DFT results

α-Pt2Si
functional: MACE-MPA-0 (machine-learned potential)
remark: doubtful
volume: 15.6 Å³/atom
measured: volume 15.49 Å³/atom (diffraction)

AlN (#187)
functional: r2SCAN meta-GGA
volume: 8.8 Å³/atom
measured: AlN (P63mc): volume 10.43 Å³/atom (diffraction)

GeSi5N8 (Pm), -2.25% biaxial strain in the (100) plane
functional: GFN1-xTB (tight binding)
volume: 11.3 Å³/atom

In2GaAl2P5 (R3m)
functional: GFN1-xTB (tight binding)
volume: 23.5 Å³/atom

Mg2SSe (#156)
functional: DFT (PBEsol)
volume: 24.3 Å³/atom

AlMoTiW (#216)
functional: DFT (PBEsol)
volume: 15.3 Å³/atom

Ge2SSe (#166)
functional: DFT (PBE)
volume: 21.4 Å³/atom

Ni6Al7In2 (R3)
functional: DFT (PBE)
volume: 14.8 Å³/atom

PtS2 (#164)
functional: r2SCAN+rVV10
remark: doubtful: it relaxed to a cell whose proportions differ from the given one's by over 8%
volume: 18.7 Å³/atom
measured: volume 18.26 Å³/atom (diffraction)

La2BiAlO6 (P4/mmm)
functional: MACE-MPA-0 (machine-learned potential)
volume: 14.2 Å³/atom

2H-AgGaO2 (#194)
functional: vdW-DF-cx
volume: 12.2 Å³/atom
measured: AgGaO2 (Pna21): volume 13.59 Å³/atom (293 K, diffraction)

As2GaIn (#156)
functional: DFT-LDA
volume: 24.8 Å³/atom

Ag2Cl3 (#167)
functional: r2SCAN meta-GGA
volume: 22.9 Å³/atom

HfZrAs2P2 (Pm), +2.4% uniaxial strain along [100]
functional: PET-MAD-S 1.6 (machine-learned potential)
volume: 18.1 Å³/atom

HfN5Nb2Ti2 (#160)
functional: DFT (PBEsol)
volume: 10.2 Å³/atom

In2Al2As3Sb (Pm)
functional: TPSS
volume: 27.7 Å³/atom

anatase-type O2Zr
functional: rigid-ion Morse (force field)
volume: 14.2 Å³/atom
measured: O2Zr (P21/c): volume 11.70 Å³/atom (diffraction)

NbO8TaY2 (#3), under 12 GPa
functional: DFT-LDA
volume: 11.0 Å³/atom

CuBr (Fm-3m)
functional: optB88-vdW
volume: 20.1 Å³/atom
measured: CuBr (F-43m): volume 23.09 Å³/atom (diffraction)

Ga3In5Te8 (#5), +1.6% isotropic strain within the (100) plane
functional: DFT (PBEsol)
volume: 30.1 Å³/atom

AlAsGaSb (#160), -1% isotropic strain within the (0001) plane
functional: PET-MAD-S 1.6+D3(BJ) (machine-learned potential)
volume: 25.0 Å³/atom

AuCuNiSn (#25)
functional: r2SCAN meta-GGA
volume: 15.3 Å³/atom

SrCdSn2 (Amm2)
functional: DFT (PBE)
volume: 31.9 Å³/atom

NiSi2 (#225), under uniaxial strain of -1% in the [111] direction
functional: DFT-LDA
volume: 12.8 Å³/atom
measured: unstrained NiSi2 (Fm-3m): volume 13.17 Å³/atom (diffraction)

SSeTe2Zn4 (#156)
functional: Stillinger-Weber (force field)
volume: 24.9 Å³/atom

Mo3N4Nb (#187)
functional: DFT (PBEsol)
volume: 10.0 Å³/atom

tetragonal Si2W (#139), -1.2% isotropic strain within the (001) plane
functional: DFT (PBE)
volume: 13.4 Å³/atom
measured: unstrained Si2W (I4/mmm): volume 13.48 Å³/atom (diffraction)

chalcopyrite CuAlS2 (I-42d), +2% uniaxial strain along [100]
functional: SevenNet-l3i5 (machine-learned potential)
volume: 18.8 Å³/atom
measured: unstrained CuAlS2 (I-42d): volume 18.38 Å³/atom (diffraction)

F6In2MoRb (#225)
functional: DFT (PBE)
volume: 20.8 Å³/atom

InO6Sc3 (#8)
functional: SevenNet-l3i5 (machine-learned potential)
volume: 12.7 Å³/atom

As4Mo3Ta (#25)
functional: SevenNet-l3i5 (machine-learned potential)
volume: 16.7 Å³/atom

Ta2NbWO8 (C2/m), +1.2% biaxial strain in the (001) plane
functional: PET-OMat-S (machine-learned potential)
remark: doubtful: it relaxed to a cell whose proportions differ from the given one's by over 8%
volume: 12.4 Å³/atom